monoclinic BiSb3Te6 (Pm) | PBE+D3(BJ) | unit-cell parameter a 7.453 Å | lattice parameter b 4.301 Å | c 10.28 Å | ρ_calc 6.961 g/cm³ | mean nearest-neighbour distance 3.032 Å
hexagonal Pd2Ge, +1.5% biaxial strain in the (0001) plane | DFT-PBEsol | unit-cell parameter a 6.803 Å | c 3.307 Å | ρ_calc 10.73 g/cm³ | mean nearest-neighbour distance 2.536 Å | d_min(Ge–first shell) 2.488 Å | longest Ge–X distance (X = first-shell neighbor) 2.681 Å; vs experimental value: unstrained Pd2Ge (Fe2P type, P-62m): density 10.69 g/cm³ (X-ray density); unstrained Pd2Ge (Fe2P type, P-62m): a = 6.673, c = 3.386 Å
cubic FePdAgIn (F-43m), at 8 GPa | DFT-PBEsol | unit-cell parameter a 6.228 Å | ρ_calc 10.58 g/cm³ | mean nearest-neighbour distance 2.697 Å | d_min(Ag–first shell) 2.697 Å | longest Ag–X distance (X = first-shell neighbor) 2.697 Å | dilatation ΔV/V -4.957 %
hexagonal TaPbSe2 (P-6m2), at 3 GPa | DFT-PBEsol | unit-cell parameter a 3.375 Å | c 9.250 Å | ρ_calc 9.937 g/cm³ | mean nearest-neighbour distance 2.663 Å | d_min(Pb–first shell) 2.958 Å | longest Pb–X distance (X = first-shell neighbor) 2.958 Å; vs experimental value: TaPbSe2 (P-6m2) at ambient pressure: a = 3.44, c = 9.35 Å (diffraction)
tetragonal ordered Zr0.5Ti0.5O2 (I-4m2) | DFT-PBEsol | unit-cell parameter a 3.887 Å | c 10.15 Å | ρ_calc 4.400 g/cm³ | mean nearest-neighbour distance 1.980 Å; vs experimental value: Zr0.5Ti0.5O2 (orthorhombic, Pbcn): density 5.15 g/cm³ (theoretical density from unit cell)
orthorhombic BeSnCTe (I212121), at 4.5 GPa | DFT-r2SCAN | unit-cell parameter a 5.072 Å | lattice parameter b 5.162 Å | c 11.27 Å | ρ_calc 6.016 g/cm³ | mean nearest-neighbour distance 2.121 Å | d_min(Te–first shell) 2.594 Å
tetragonal MnCo (P4/mmm) | DFT-PBEsol | unit-cell parameter a 2.413 Å | c 3.469 Å | ρ_calc 9.364 g/cm³ | mean nearest-neighbour distance 2.413 Å | d_min(Co–first shell) 2.413 Å | longest Co–X distance (X = first-shell neighbor) 2.433 Å
Na2Hf3Cl8 (R3m) | DFT-r2SCAN | unit-cell parameter a 7.052 Å | c 20.72 Å | ρ_calc 4.829 g/cm³ | mean nearest-neighbour distance 2.606 Å | d_min(Cl–first shell) 2.527 Å | longest Cl–X distance (X = first-shell neighbor) 2.817 Å
trigonal Pt3Ni5Ge2Si2 (P3m1) | DFT-PBEsol | unit-cell parameter a 3.932 Å | c 11.54 Å | ρ_calc 11.61 g/cm³ | mean nearest-neighbour distance 2.370 Å
orthorhombic ordered GaTe0.25Se0.25S0.5 (Fmm2) | DFT-r2SCAN | unit-cell parameter a 6.249 Å | lattice parameter b 10.94 Å | c 11.53 Å | ρ_calc 4.631 g/cm³ | mean nearest-neighbour distance 2.531 Å | d_min(S–first shell) 2.305 Å
ZrSi5N8 (Pm), -2.4% biaxial strain in the (100) plane | DFT-PBE | unit-cell parameter a 7.880 Å | lattice parameter b 2.932 Å | c 7.692 Å | ρ_calc 3.595 g/cm³ | mean nearest-neighbour distance 1.747 Å | d_min(N–first shell) 1.682 Å
Ni4ZnPb (P-6m2) | DFT-PBE | unit-cell parameter a 4.252 Å | c 5.218 Å | ρ_calc 10.31 g/cm³ | mean nearest-neighbour distance 2.453 Å
Fe2AlO4 spinel, +0.75% biaxial strain in the (111) plane | DFT-PBEsol | unit-cell parameter a 8.280 Å | ρ_calc 4.744 g/cm³ | mean nearest-neighbour distance 1.872 Å | d_min(O–first shell) 1.792 Å | longest O–X distance (X = first-shell neighbor) 1.796 Å | out-of-plane strain normal to (111) -0.742 %; vs experimental value: unstrained Fe2AlO4 (Fd-3m): a = 8.31 Å (powder XRD)
SC16 gallium monoarsenide (Pa-3), +1.5% biaxial strain in the (111) plane | DFT (LDA) | unit-cell parameter a 6.938 Å | ρ_calc 5.755 g/cm³ | mean nearest-neighbour distance 2.424 Å | d_min(As–first shell) 2.418 Å | longest As–X distance (X = first-shell neighbor) 2.511 Å | out-of-plane strain normal to (111) -0.928 %; vs experimental value: unstrained GaAs (zinc-blende, F-43m): density 5.317 g/cm³ (X-ray density from lattice constant)
SnAsF (F-43m), at 1.5 GPa | DFT-PBE | unit-cell parameter a 6.187 Å | ρ_calc 5.962 g/cm³ | mean nearest-neighbour distance 2.679 Å | d_min(As–first shell) 2.679 Å | longest As–X distance (X = first-shell neighbor) 2.679 Å | dilatation ΔV/V -2.017 %
SrCaRu2O6 (I-42m) | DFT-PBE | unit-cell parameter a 5.495 Å | c 8.002 Å | ρ_calc 5.854 g/cm³ | mean nearest-neighbour distance 2.097 Å | d_min(Ru–first shell) 1.999 Å | longest Ru–X distance (X = first-shell neighbor) 2.001 Å